Simulation summary

| compound | space group | system | method | remark | highest-frequency Γ mode without LO–TO splitting [cm-1] | lab value |
|---|---|---|---|---|---|---|
| Sc2TiGa | P4/mmm | - | HSEsol | without LO-TO splitting | 246 | - |
| Al5P2As2Sb | Imm2 | - | DFT-PBEsol | without LO-TO splitting | 420 | - |
| Nb2MoAl | Ama2 | - | DFT-PBEsol | without LO-TO splitting | 327 | - |
| TiPt2Se4Te2 | P-3m1 | uniaxial strain ε = +1% along [11-20] | rVV10 | without LO-TO splitting | 246 | - |
| TlLiCd3O4 | Cm | - | DFT-PBEsol | without LO-TO splitting | 520 | - |
| WC-type NbN | - | shear strain of +1.2% between the [11-20] and [0001] directions | DFT-HSE06 | without LO-TO splitting | 572 | - |
| La3ScS | Pm-3m | - | DFT (LDA) | without LO-TO splitting | 353 | - |
| K2PdF3Cl | Amm2 | - | DFT-r2SCAN | without LO-TO splitting | 515 | - |
| In2S3 | R-3c | -3% biaxial strain in the (11-20) plane | PBEsol+D3 | without LO-TO splitting | 370 | unstrained In2S3 (beta, I41/amd): highest zone-centre phonon = 368 cm⁻¹ (300 K, Raman) |
| W3S5Se | P3m1 | - | r²SCAN+D3(BJ) | without LO-TO splitting | 441 | - |
| Ac2SeSBr2 | P-4m2 | biaxial ε∥ = +0.5%, (001) plane | DFT-PBEsol | without LO-TO splitting | 209 | - |
| Li2In2Se3Te | C2 | - | DFT-PBEsol | without LO-TO splitting | 346 | - |
| Ca2AuP | Fm-3m | - | DFT-PBEsol | without LO-TO splitting | 201 | - |
| VBrCl | P3m1 | - | rVV10 | not the ground state; without LO-TO splitting | 247 | - |
| ZnTiF6 | Fm-3m | - | HISS | without LO-TO splitting | 706 | - |
| LaSbO4 | I41/a | - | SG4 | without LO-TO splitting | 719 | - |